Task: estimate the PET-OMAD-S (machine-learned potential) result for rutile osmium dioxide (at 2.5 GPa).
Answer: bulk modulus B 299 GPa

Task: estimate the PBEsol result for vacancy-ordered double perovskite Cs2SnBr6 in Fm-3m.
Answer: lowest zone-centre optic mode frequency (negative when imaginary) 30.23 cm^-1

Task: estimate the LDA result for TiAl3-type TaGa₃.
Answer: E_f -0.2 eV atom⁻¹

Q: What does PET-OMat-S (machine-learned potential) give for half-Heusler LuNiSb in F-43m?
A: The volume is 20 Å^3/atom.
Experiment gives LuNiSb (F-43m) a volume of 20.04 Å³/atom (diffraction).